DFT results

hexagonal Hf2SiO (P6_3/mmc), (0001) plane strained biaxially by +1.5%, remaining dimensions unchanged / HSE (remark: without LO-TO splitting) / maximum zone-center phonon frequency (no LO-TO splitting): 438 1/cm
monoclinic V3Ti2C4 (C2/m), at a pressure of 4 GPa / PET-OMAD-S (machine-learned potential) (remark: without LO-TO splitting) / maximum zone-center phonon frequency (no LO-TO splitting): 749 1/cm
orthorhombic W3Ta (Immm) / GGA-PBEsol (remark: without LO-TO splitting) / maximum zone-center phonon frequency (no LO-TO splitting): 217 1/cm
orthorhombic NiIrMo2 (Pmm2) / PET-OMat-S (machine-learned potential) (remark: without LO-TO splitting) / maximum zone-center phonon frequency (no LO-TO splitting): 221 1/cm
cubic AlBa3O (Pm-3m) / HSE (remark: without LO-TO splitting) / maximum zone-center phonon frequency (no LO-TO splitting): 156 1/cm
KNa2AuS2 (Pnnm) / SevenNet-l3i5 (machine-learned potential) (remark: doubtful: it relaxed to a cell whose proportions differ from the given one's by over 8%; without LO-TO splitting) / maximum zone-center phonon frequency (no LO-TO splitting): 366 1/cm
rhombohedral Ni3PtSr2 (R-3m), cell parameters taken from Sr2PtPd3 / MACE-MPA-0 (machine-learned potential) (remark: without LO-TO splitting) / maximum zone-center phonon frequency (no LO-TO splitting): 134 1/cm
L12 Cu3Ag / HSE (remark: without LO-TO splitting) / maximum zone-center phonon frequency (no LO-TO splitting): 206 1/cm
tetragonal Al2ZnSiP4 (I-42m) / HSE (remark: without LO-TO splitting) / maximum zone-center phonon frequency (no LO-TO splitting): 488 1/cm
Zr4Cr (R-3m) / r²SCAN (remark: without LO-TO splitting) / maximum zone-center phonon frequency (no LO-TO splitting): 204 1/cm
tetragonal LiNa3Te2 (P-4m2) / MACE-MPA-0 (machine-learned potential) (remark: without LO-TO splitting) / maximum zone-center phonon frequency (no LO-TO splitting): 234 1/cm
trigonal Zr3S4Te2 (P-3m1), at a pressure of 6 GPa / r²SCAN+rVV10 (remark: without LO-TO splitting) / maximum zone-center phonon frequency (no LO-TO splitting): 351 1/cm
rhombohedral Sb2S2Se (R-3m), at a pressure of 2 GPa / r²SCAN+D3(BJ) (remark: without LO-TO splitting) / maximum zone-center phonon frequency (no LO-TO splitting): 293 1/cm
tetragonal Mg4CdSSe4 (I-4m2) / r²SCAN (remark: without LO-TO splitting) / maximum zone-center phonon frequency (no LO-TO splitting): 356 1/cm
hexagonal Al2CuAgO4 (P-6m2), (0001) biaxial strain, ε = -3.6% / r²SCAN (remark: without LO-TO splitting) / maximum zone-center phonon frequency (no LO-TO splitting): 882 1/cm
cubic ZnSc3S (Pm-3m) / PET-OMAD-S (machine-learned potential) (remark: without LO-TO splitting) / maximum zone-center phonon frequency (no LO-TO splitting): 543 1/cm
hexagonal Cu3Ir (P6_3/mmc) / GGA-PBEsol (remark: without LO-TO splitting) / maximum zone-center phonon frequency (no LO-TO splitting): 259 1/cm
hexagonal Ba3Na3AsSb2 (P-62m) / PET-OMat-S (machine-learned potential) (remark: without LO-TO splitting) / maximum zone-center phonon frequency (no LO-TO splitting): 166 1/cm
rhombohedral GaCdSbTe (R3m), (0001) biaxial strain, ε = +0.75% / SevenNet-0 (machine-learned potential) (remark: without LO-TO splitting) / maximum zone-center phonon frequency (no LO-TO splitting): 160 1/cm
open-framework Si (Si24), strained +1.12% in shear between [010] and [001] / r²SCAN (remark: without LO-TO splitting) / maximum zone-center phonon frequency (no LO-TO splitting): 535 1/cm; vs observed: unstrained Si (diamond cubic, Fd-3m): highest zone-centre phonon 520 cm⁻¹ (single crystal, micro-Raman)
cubic RbCsO (F-43m) / HSE (remark: without LO-TO splitting) / maximum zone-center phonon frequency (no LO-TO splitting): 142 1/cm
Cd5STe4 (Imm2) / r²SCAN (remark: without LO-TO splitting) / maximum zone-center phonon frequency (no LO-TO splitting): 258 1/cm
rhombohedral Zn3MgS2Se2 (R3m), -1% uniaxial deformation along [0001] / r²SCAN (remark: without LO-TO splitting) / maximum zone-center phonon frequency (no LO-TO splitting): 386 1/cm
tetragonal AlNi2 (I4/mmm) / r²SCAN (remark: without LO-TO splitting) / maximum zone-center phonon frequency (no LO-TO splitting): 336 1/cm